| formula | space group | case | method | remark | result | experimental value |
|---|---|---|---|---|---|---|
| MnPt | P4/mmm | - | r²SCAN | - | calculated band gap 0.00 eV | band gap 0 eV (metallic, no gap) |
| Heusler MgNi$_2$Sb(100) surface | - | a half-occupied layer of MgSb termination above 2 Ni | r²SCAN | - | surface energy 1.26 J/m2 | - |
| TlRe3Se4Cl2 | P-1 | Se vacancy, site 2i at 0.46 0.86 0.9 | r2SCAN+rVV10 with HSE06 band edges | - | emission width at 300 K (electron capture at charge +1) 0.24 eV | - |
| 2H-WS2 | P63/mmc | vacancy of S next to a vacancy of W | HSE | - | net spin moment (charge 0) 0 μB | - |
| orthorhombic MgSn$_2$O$_5$ | Cmcm | substitutional aluminum impurity at the tin site, in the growth that favours it most | r2SCAN with HSE06 band edges | - | formation energy with Fermi level in mid gap 1.68 eV | - |
| monoclinic C$_8$H$_7$KO$_2$S | P2$_1$/c | excess electron self-trapped as a small polaron | r2SCAN+rVV10 | - | trapping energy 0.57 eV; level below conduction band 1.45 eV; distortion energy 0.88 eV; hopping barrier 0.18 eV | - |
| Zn$_{0.625}$Mg$_{0.375}$TiO$_3$ | R$\bar{3}$ | statistically disordered mixed crystal | HSE | - | calculated band gap with spin-orbit coupling 4.87 eV; calculated least direct gap 4.93 eV; calculated gap bowing 0.49 eV | - |
| cubic SRO(221) surface | Pm$\bar{3}$m | a half-occupied layer of RuO$_2$ termination above SrO | r²SCAN | - | work function 4.18 eV | SrRuO3 (Pnma): work function 5.3 eV |
| orthorhombic Mg$_2$(SeO$_3$)F$_2$ | Pnma | oxygen on the fluorine site | r2SCAN with HSE06 band edges | - | transition level above valence band (+1/0) 1.66 eV; transition level below conduction band (+1/0) 5.15 eV; transition level above valence band (0/-1) 2.59 eV; transition level below conduction band (0/-1) 4.22 eV | - |
| Mg2NbN3 | C2/c | Nb vacancy | HSE | further charges may be stable | transition level above valence band (+3/+1) 0.96 eV; transition level below conduction band (+3/+1) 1.35 eV; transition level above valence band (+1/-4) 1.64 eV; transition level below conduction band (+1/-4) 0.67 eV | - |
| BaSi2O5 | Pnma | neutral Ba vacancy, Ba-rich | r²SCAN | - | formation energy 11.94 eV | - |
| triple perovskite barium cobalt niobate | - | neutral missing oxygen atom, site 6i at 0.17 0.83 0.68, O-rich | r2SCAN+U | - | change of net moment 2 μB | - |
| tetragonal yttrium niobate | - | hydrogen interstitial | r2SCAN with HSE06 band edges | - | transition level above valence band (+1/-1) 4.04 eV; transition level below conduction band (+1/-1) 1.41 eV | - |
| orthorhombic SrPtIn | Pnma | dilute solid solution of manganese | r²SCAN | it replaces In; with a chemical potential of -0.7 eV for the replaced atom | heat of solution from its element 0.18 eV | - |
| rhombohedral InP$_3$ (indium triphosphide) | R$\bar{3}$m | (01$\bar{1}$2) facet, 2 P termination above P | r²SCAN | - | work function 5.17 eV | - |
| monoclinic InTa(PO$_4$)$_2$(SO$_4$) | Cc | hydrogen interstitial | HSE | - | transition level above valence band (+1/0) 4.29 eV; transition level below conduction band (+1/0) 0.75 eV; transition level above valence band (0/-1) 4.36 eV; transition level below conduction band (0/-1) 0.68 eV | - |
| rhombohedral Y$_3$ScO$_6$ | R$\bar{3}$ | hole self-trapping | r²SCAN | - | trapping energy 0.48 eV; level above valence band 1.47 eV; distortion energy 0.99 eV; hopping barrier 0.03 eV | - |
| hexagonal Zr$_5$CuSn$_3$(10$\bar{1}$1) surface | P6$_3$/mcm | a half-occupied layer of Zr$_2$Cu termination above Sn, Zr, ZrSn, Zr, Sn, Zr$_2$Cu and Sn | r²SCAN | - | work function 3.74 eV | - |
| α-Si3N4 | P31c | interstitial Ta | DD-RSH-CAM | further charges may be stable | transition level above valence band (+1/-1) 5.46 eV; transition level below conduction band (+1/-1) 1.83 eV; transition level above valence band (-1/-3) 6.34 eV; transition level below conduction band (-1/-3) 0.95 eV | - |
| hexagonal Tb$_3$Mn$_3$Ga$_2$Si(11$\bar{2}$0) surface | P$\bar{6}$2m | 2 Mn termination above Ga$_2$Si and, on the other side, Mn termination above 2 Tb | r²SCAN | - | mean surface energy 1.41 J/m²; mean tensile surface stress averaged over directions 0.8 N/m | - |
| hexagonal HoGa$_2$ (holmium digallide) | P6/mmm | (10$\bar{1}$0) facet, a half-occupied layer of Ho termination above Ga | r²SCAN | - | work function 3.13 eV | - |
| GaP$_{0.109}$As$_{0.891}$ | F$\bar{4}$3m | statistically disordered mixed crystal | r²SCAN | - | formation energy -0.46 eV/atom | - |
| triclinic Ba$_2$BiO$_4$ | P1 | missing oxygen atom, site 1a at 0.66 0.68 0.86, in the growth that favours it most | r2SCAN with HSE06 band edges | further charges may be stable | formation energy with Fermi level in mid gap 0.91 eV | - |
| monoclinic Al$_2$Se$_3$ (aluminium selenide) | Cc | aluminum self-interstitial | DD-RSH-CAM | further charges may be stable | transition level above valence band (+3/+1) 1.61 eV; transition level below conduction band (+3/+1) 1.86 eV; transition level above valence band (+1/-1) 2.98 eV; transition level below conduction band (+1/-1) 0.48 eV | - |